BaAuSn3 (I4mm): calculated and measured properties

Lattice constant c
- measured: 11.111 Å (293 K, diffraction)
- calculated, r²SCAN: 11.17 Å

Lattice constant a
- measured: 4.997 Å (293 K, diffraction)
- calculated, r²SCAN: 5.06 Å

Volume
- measured: 27.75 Å³/atom (293 K, diffraction)
- calculated, WC: 27.93 Å³/atom
- calculated, GGA-PBEsol: 27.75 Å³/atom
- calculated, HSE06: 28.5 Å³/atom
- calculated, PET-MAD-S 1.6 (machine-learned potential): 28.66 Å³/atom
- calculated, MACE-MPA-0 (machine-learned potential): 29.76 Å³/atom
- calculated, r2SCAN+rVV10: 28.09 Å³/atom
- calculated, HISS: 28.2 Å³/atom
- calculated, LDA: 26.93 Å³/atom
- calculated, PET-OMat-S (machine-learned potential): 29.48 Å³/atom
- calculated, GGA-PBE: 29.4 Å³/atom
- calculated, vdW-DF3-opt2: 28.59 Å³/atom
- calculated, r²SCAN: 28.6 Å³/atom
- calculated, SevenNet-l3i5 (machine-learned potential): 29.46 Å³/atom
- calculated, AM05: 27.78 Å³/atom